Computed values

When cubic BaSrTi₂O₆ (BST 50/50) (space group Fm3̄m, cubic) (single point on the r2SCAN geometry) is calculated with r2SCAN0, the theoretical energy band gap is 4.32 eV. In experiments on Ba0.5Sr0.5TiO3 (alloy, Pm-3m), the optical gap is 3.2 eV (film, spin-coated at 8000 rpm on Si(100), annealed 850 C, reflectance Tauc plot). We ran r2SCANh on orthorhombic erbium bismuth tungsten oxide (ErBiW₂O₉) (space group Pnma, orthorhombic) and found that its ΔH_f is -2.50 eV/atom. We ran optB86b-vdW on rhombohedral RbBO₂ (rubidium metaborate) (space group R3̄c, rhombohedral) and found that its cell parameter a is 13.230 angstrom and its c-axis lattice parameter is 7.553 angstrom. In experiments on it, a = 13.157, c = 7.743 Å (293 K, diffraction). When black orthorhombic caesium lead triiodide is calculated with r2SCAN-L, the average volume per atom is 48.5 Å³ per atom. In the lab, it shows a volume of 44.51 Å³/atom (295 K, diffraction).